DFT results

Compound  Space group  Theory  r2SCAN starting-point direct band gap [eV]  experimental value
Ge₂SbTe₂I₃  No. 160  DFT-r2SCAN  1.22  -
HgZnAsO₄  No. 2  DFT-r2SCAN  3.22  -
Ag₃SeBr  No. 11  DFT-r2SCAN  0.82  -
Hg2I3Cl  C2  DFT-r2SCAN  1.73  -
NaCaSb  No. 62  DFT-r2SCAN  1.63  -
CdZnSe2  R3m  DFT-r2SCAN  1.18  CdZnSe2 (alloy, F-43m): band gap = 2.1 eV (experimental value quoted from Adachi's 2009 compilation)
LiBaInAs2  P21/c  DFT-r2SCAN  1.35  -
Ge₃Se₂Br₂  No. 15  DFT-r2SCAN  1.38  -
α-zirconium nitride bromide  -  DFT-r2SCAN  2.19  -
CsTaS3  Cmc21  DFT-r2SCAN  0.77  -